Simulation summary

Compound  Symmetry  System  Method  Remark  Result  lab value
tetragonal CaZn$_{2}$In  P4/mmm, No. 123  with the lattice vectors of CaAu$_{2}$In  vdW-DF-cx  -  average DOS within approximately ±0.2 eV of the Fermi level 0.521 states/eV per atom; mean magnitude of the group velocity on the Fermi surface 7.705 10⁵ m/s  -
hexagonal CePdP  P6$_{3}$/mmc, No. 194  -  LDA  -  net magnetic moment μ 0.3 μ_B/atom  -
trigonal KGeO$_{6}$I  P312, No. 149  uniaxially strained by +2.4% along [1-100], zero transverse strain  HSE06  -  calculated bandgap 4.5 eV  -
HfPtSi  P-62m  -  r2SCAN  -  incompressibility 202 GPa  -
cubic PtIn$_{2}$  Fm-3m, No. 225  +2.25% uniaxial deformation along [110]  r2SCAN+SOC  -  V/N 22 Å³ per atom  unstrained PtIn2 (Fm-3m): volume 21.48 Å³/atom (diffraction)
tetragonal TaVSn$_{2}$  I4mm, No. 107  P = 3 GPa  HSE06  -  V/N 20 Å³ per atom  -
cubic Nb$_{3}$Pd  Pm-3n, No. 223  -  r2SCAN  -  formation energy from the elements -0.2 eV/atom  -
tetragonal Ga$_{4}$AsPSb$_{2}$  I-4, No. 82  -  HSE12  -  calculated Vickers hardness (empirical relation) 6.660 GPa; longitudinal wave speed c$_{L}$ in a polycrystal 4.905 km s⁻¹; transverse elastic wave velocity in the polycrystal 2.898 km s⁻¹; elastic-constant Debye temperature T$_{D}$ 327.6 K  -
monoclinic NaTlCdS$_{2}$  C2/m, No. 12  -  PBEsol  -  ρ$_{calc}$ 5.346 g cm⁻³; average nearest-neighbor distance 2.688 Å; a-axis lattice constant 16.70 Å; cell parameter along the b axis 4.289 Å; c-axis length 7.962 Å; β angle of the conventional unit cell 118.3 °  -
trigonal Sn$_{2}$SiS$_{2}$Se$_{4}$  P3m1, No. 156  P = 1 GPa  rVV10  without LO-TO splitting  highest-frequency Γ mode without LO–TO splitting 417 cm^-1  -
orthorhombic Ti$_{3}$Mn$_{3}$IrRh$_{2}$Sn$_{3}$  Imm2, No. 44  -  HSE06  -  calculated bandgap 0.9 eV  -
rhombohedral LaAuZn$_{2}$  R3m, No. 160  -  PBEsol  -  lowest q = 0 optical phonon frequency ν$_{opt}$ (minus sign if imaginary) 52.84 cm^-1; basal-plane resistivity due to electron-phonon scattering at room temperature 52.01 μΩ cm; e-ph resistivity at room temperature (I ∥ c) 183.5 μΩ cm; electron-phonon coupling constant λ 1.229; mean free path of electrons at room temperature 2.423 nm  -